Within r2SCAN, Ti5Cu7 in P-3m1 (remark: doubtful: it includes the strain energy of another functional's geometry) is found to have a heat of formation of 0.0 eV atom⁻¹.
Within r2SCAN, NbPdSi in Imma, No. 74 is found to have a mean atomic volume of 15 Å³/atom.
Within r2SCAN, In₅PAs₄ in Imm2, No. 44 (under biaxial strain of +1.5% in the (100) plane) is found to have a length of lattice vector a of 4.252 Å, a length of lattice vector b of 21.78 Å, a c-axis lattice parameter of 6.154 Å, a density ρ of 5.272 g/cm3, an average distance from each atom to its closest neighbor of 2.626 Å and a shortest P nearest-neighbour distance of 2.591 Å.
Within PET-MAD-S 1.6 (machine-learned potential), Zn₂Si₂PSb₂As in P1, No. 1 (ordered, space group P1, 50% unlike pairs) is found to have a polycrystalline shear wave velocity of 2.841 km/s and a Debye temperature from elastic constants of 327.0 K.
Within WC, Mo₂CrN in P6₃/mmc, No. 194 (remark: doubtful: the result may owe much to the strain of another method's geometry) is found to have a largest local spin magnetic moment μ_spin of 2.089 μ_B.
Within PBEsol, Pt₂Ni₂AgRu₃ in I4mm, No. 107 (remark: doubtful: it relaxed to a cell whose proportions differ from the given one's by over 8%) is found to have a D(E) averaged from about 0.4 eV below to about 0.4 eV above EF of 1.508 states/eV per atom.
W2S3Se in R3m (R3m order with 20% unlike pairs) was studied in HSE06+D3(BJ), where its calculated minimum direct band gap equals 1.447 eV.
Within r2SCAN, half-Heusler NiMnSb (under biaxial strain of +2.25% in the (001) plane) is found to have a D(E) averaged from about 0.2 eV below to about 0.2 eV above EF of 0.279 states/eV per atom, a mean Fermi speed of 7.809 10⁵ m/s, a spin polarization near EF of 59.44 % and a largest local spin magnetic moment μ_spin of 3.927 μ_B. Measurements on unstrained NiMnSb (half-Heusler, F-43m) find an ordered moment of 3.85 μB (for Mn, spin moment only, XMCD sum rules).
BeHgSnSe₄ in I4̄, No. 82 was studied in r2SCAN, where its K0 equals 40 GPa.
Within PBEsol+U, FeZn3O4 in Amm2 (spins up-up-down) is found to have a largest local spin magnetic moment μ_spin of 3.750 μ_B and an energy relative to the FM-initialized state of -7.097 meV per Fe atom.
Within HSE06, Rb₂MgIBr₃ in Immm, No. 71 (at a pressure of 4.5 GPa) is found to have a calculated minimum direct band gap of 5.268 eV.
TaNiSi in Pnma, No. 62 was studied in r2SCAN, where its calculated electronic band gap equals 0.0 eV.
Within GW (G₀W₀@r2SCAN), C₂H₁₂F₆N₆Ti in C2/m, No. 12 (+2.4% biaxial strain in (001), no Poisson relaxation) is found to have a calculated minimum direct band gap of 7.445 eV.
C16Co2F24Se8 in P-1 (on the lattice of C16Co2F24S8) was studied in rVV10, where its largest local spin magnetic moment μ_spin equals 0.678 μ_B.
FrKAlAgCl₆ in F4̄3m, No. 216 was studied in PET-MAD-S 1.6 (machine-learned potential), where its mean atomic volume equals 26 Å³/atom.
Within PBEsol, Y5NiSe4 in I4/m (+2.4% biaxial strain in the (001) plane) is found to have a mean atomic volume of 24 Å³/atom.
MgTiCu₄ in F4̄3m, No. 216 was studied in PBEsol+DMFT, where its maximum long-time d-shell magnetic moment in the paramagnetic phase equals 0.442 μ_B, its largest instantaneous d-shell magnetic moment equals 1.801 μ_B and its QP mass enhancement equals 1.262.
AgPS in Pnma was studied in PBEsol, where its D(E) averaged from about 0.4 eV below to about 0.4 eV above EF equals 0.070 states/eV per atom.
Within PBEsol, NbW3Ni4Ge4 in Pm (+0.75% biaxial strain in the (001) plane) is found to have a D(E) averaged from about 0.4 eV below to about 0.4 eV above EF of 0.480 states/eV per atom, an elastic strain energy of 1.544 meV/atom and an average in-plane stress (σxx + σyy)/2 (tensile > 0) of 2.512 GPa.
MgHg₃SeSTe₂ in Cm, No. 8 was studied in PBEsol, where its heat of formation equals -0.4 eV atom⁻¹.
FeCo₂Pt₄Ni in P2/m, No. 10 (under biaxial strain of -1% in the (100) plane) was studied in PBEsol, where its net spin moment equals 1.1 Bohr magnetons per atom.
Within PBEsol, CrPd₃ in I4/mmm, No. 139 (under biaxial strain of -1.6% in the (001) plane) is found to have a net spin moment of 0.6 Bohr magnetons per atom.
Within MACE-MPA-0 (machine-learned potential), CdRuNi₂C in P4/mmm, No. 123 is found to have a mean atomic volume of 12 Å³/atom.
Within PBEsol, Ti₂FePd₉ in P4/mmm, No. 123 is found to have a D(E) averaged from about 0.4 eV below to about 0.4 eV above EF of 0.623 states/eV per atom, a spin polarization near EF of -26.71 % and a largest local spin magnetic moment μ_spin of 3.424 μ_B.
PbTe (lead telluride) in P6₃mc, No. 186 (lattice fixed to that of HgTe) was studied in r2SCAN (remark: without LO-TO splitting), where its ω_max(Γ) equals 167 cm^-1. When unstrained PbTe (Fm-3m) is measured, the highest zone-centre phonon is 31.69 cm⁻¹ (300 K, zone-centre TO phonon).
Tm₂O₂Te in P3̄m1, No. 164 was studied in HSE06 (remark: doubtful: the run may have ended in a false, metastable or unconverged electronic or spin state), where its net spin moment equals 0.7 Bohr magnetons per atom.
Within HSE06, Nb5W4Ta in P4/mmm is found to have a D(E) averaged from about 0.2 eV below to about 0.2 eV above EF of 0.732 states/eV per atom.
FePdS₂ in P6̄m2, No. 187 (at a pressure of 4 GPa) was studied in HSE06, where its calculated electronic band gap equals 0.0 eV.
Within HSE06, Li₂MnTeO₆ in R3, No. 146 (120° spiral spin structure) is found to have a largest local spin magnetic moment μ_spin of 2.928 μ_B and a relative total energy (ferromagnetic start = 0) of 7.064 meV per Mn atom.
Within mBJ, RbCrS2O8 in P-3 is found to have a largest local spin magnetic moment μ_spin of 2.739 μ_B.
InGaP2 in R3m (R3m order with 12% unlike pairs) was studied in r2SCAN, where its density ρ equals 4.453 g/cm3, its average distance from each atom to its closest neighbor equals 2.429 Å, its length of lattice vector a equals 4.014 Å and its c-axis lattice parameter equals 79.05 Å.
Hf₂N₂O in C2/m, No. 12 was studied in r2SCAN, where its orientationally averaged effective hole mass (harmonic average) equals 0.946 m₀.